{"formula": "C5FeO5", "sg": "C2/c", "case": "at 3 GPa", "observed": "C5FeO5 (C2/c) at ambient pressure: highest zone-centre phonon = 2116 cm⁻¹ (120 K, Raman spectroscopy)", "xc": "r²SCAN+D3(BJ)", "remark": "without LO-TO splitting", "highest zone-center phonon [cm⁻¹]": 2176}
{"formula": "Co3GeSi", "sg": "Cmcm", "case": "no spin", "xc": "LDA", "density of states within about 0.4 eV of the Fermi level [states/eV per atom]": 0.932}
{"formula": "AgBGeSe₄", "sg": "I4̄", "xc": "PBEsol+D3(BJ)", "volume [Å³ per atom]": 21.7}
{"formula": "Mn₃Co₅", "sg": "Pmm2", "xc": "PBEsol+DMFT", "largest lasting moment of a d shell in the paramagnet [μB]": 0.869, "largest instantaneous moment of a d shell [μB]": 2.235, "mass enhancement of the quasiparticles": 1.765}